{"formula": "VZr2TaSi4", "sg": "Pmmm, No. 47", "xc": "PBEsol", "density [g/cm³]": 6.957, "mean distance to the nearest neighbour [Å]": 2.590, "lattice constant a [Å]": 3.654, "lattice constant b [Å]": 4.541, "lattice constant c [Å]": 7.577, "mean distance from the V site to its 4 nearest neighbours [Å]": 2.523}
{"formula": "In2S2Se", "sg": "P-3m1, No. 164", "xc": "PBE+D3(BJ)", "density [g/cm³]": 4.571, "mean distance to the nearest neighbour [Å]": 2.500, "lattice constant a [Å]": 3.969, "lattice constant c [Å]": 9.927, "mean distance from the In site to its 4 nearest neighbours [Å]": 2.522}
{"formula": "hcp K", "sg": "P63/mmc", "experiment": "K (cubic, Im-3m): density = 0.86 g/cm³ (293 K)", "xc": "PBEsol", "density [g/cm³]": 0.915, "mean distance to the nearest neighbour [Å]": 4.608, "lattice constant a [Å]": 4.608, "lattice constant c [Å]": 7.717, "shortest distance from K to another atom [Å]": 4.608}
{"formula": "Sn2Pb5Si", "sg": "R3m, No. 160", "xc": "r2SCAN", "density [g/cm³]": 7.247, "mean distance to the nearest neighbour [Å]": 2.828, "lattice constant a [Å]": 4.703, "lattice constant c [Å]": 46.71, "mean distance from the Pb site to its 4 nearest neighbours [Å]": 2.931}
{"formula": "Zr2SiGeO8", "sg": "Imm2", "xc": "r2SCAN", "density [g/cm³]": 5.302, "mean distance to the nearest neighbour [Å]": 1.856, "lattice constant a [Å]": 6.449, "lattice constant b [Å]": 6.528, "lattice constant c [Å]": 6.117, "mean distance from the Zr site to its 6 nearest neighbours [Å]": 2.083}
{"formula": "ScGaN2", "sg": "C2/m, No. 12", "xc": "PBEsol", "density [g/cm³]": 5.687, "mean distance to the nearest neighbour [Å]": 2.142, "lattice constant a [Å]": 15.98, "lattice constant b [Å]": 3.086, "lattice constant c [Å]": 5.348, "β of the conventional cell [°]": 108.6}
{"formula": "RbLiO8Br2", "sg": "R3m, No. 160", "xc": "PBE+D3(BJ)", "density [g/cm³]": 2.328, "mean distance to the nearest neighbour [Å]": 1.774, "lattice constant a [Å]": 5.994, "lattice constant c [Å]": 26.15, "mean distance from the Li site to its 3 nearest neighbours [Å]": 1.941}
{"formula": "CsCl-type YMg", "experiment": "a = 3.789 Å (diffraction)", "xc": "PBEsol", "density [g/cm³]": 3.547, "mean distance to the nearest neighbour [Å]": 3.253, "lattice constant a [Å]": 3.756, "mean distance from the Mg site to its 8 nearest neighbours [Å]": 3.253}
{"formula": "HfZrO4", "sg": "I4_1/a, No. 88", "xc": "r2SCAN", "density [g/cm³]": 8.302, "mean distance to the nearest neighbour [Å]": 2.052, "lattice constant a [Å]": 5.066, "lattice constant c [Å]": 10.40, "shortest distance from Zr to another atom [Å]": 2.082}
{"formula": "AgS", "sg": "F-43m", "xc": "PBEsol", "density [g/cm³]": 5.343, "mean distance to the nearest neighbour [Å]": 2.417, "lattice constant a [Å]": 5.582, "mean distance from the S site to its 4 nearest neighbours [Å]": 2.417}
{"formula": "PbZnSeTe", "sg": "P3m1, No. 156", "xc": "PBE", "density [g/cm³]": 5.750, "mean distance to the nearest neighbour [Å]": 2.671, "lattice constant a [Å]": 4.398, "lattice constant c [Å]": 8.262, "mean distance from the Pb site to its 4 nearest neighbours [Å]": 3.044}
{"formula": "4H-SiC", "sg": "P6_3mc, No. 186", "case": "started as P63mc (form 2)", "experiment": "density = 3.22 g/cm³ (4H, 298 K, from lattice parameters), a = 3.09, c = 10.08 Å (4H, 300 K)", "xc": "PBEsol", "density [g/cm³]": 3.216, "mean distance to the nearest neighbour [Å]": 1.886, "lattice constant a [Å]": 3.080, "lattice constant c [Å]": 10.08, "shortest distance from Si to another atom [Å]": 1.884}
{"formula": "Zn3InScO6", "sg": "R3m", "xc": "PBEsol", "density [g/cm³]": 5.497, "mean distance to the nearest neighbour [Å]": 1.991, "lattice constant a [Å]": 3.356, "lattice constant c [Å]": 41.99, "mean distance from the Sc site to its 5 nearest neighbours [Å]": 2.012}
{"formula": "CeO2", "sg": "P4_2/mnm, No. 136", "experiment": "CeO2 (Fm-3m): density = 7.3 g/cm³ (approximate)", "xc": "LDA", "density [g/cm³]": 6.290, "mean distance to the nearest neighbour [Å]": 2.224, "lattice constant a [Å]": 5.026, "lattice constant c [Å]": 3.598, "shortest distance from Ce to another atom [Å]": 2.224}
{"formula": "Zn2Cd3Sn3O8", "sg": "P4mm", "xc": "PBE+D3(BJ)", "density [g/cm³]": 6.147, "mean distance to the nearest neighbour [Å]": 2.166, "lattice constant a [Å]": 4.025, "lattice constant c [Å]": 15.88, "mean distance from the Zn site to its 4 nearest neighbours [Å]": 2.061}
{"formula": "KRbCo2O3", "sg": "R-3m", "xc": "PBEsol", "remark": "not the ground state", "density [g/cm³]": 2.992, "mean distance to the nearest neighbour [Å]": 2.092, "lattice constant a [Å]": 5.915, "lattice constant c [Å]": 15.96, "mean distance from the Co site to its 3 nearest neighbours [Å]": 1.740}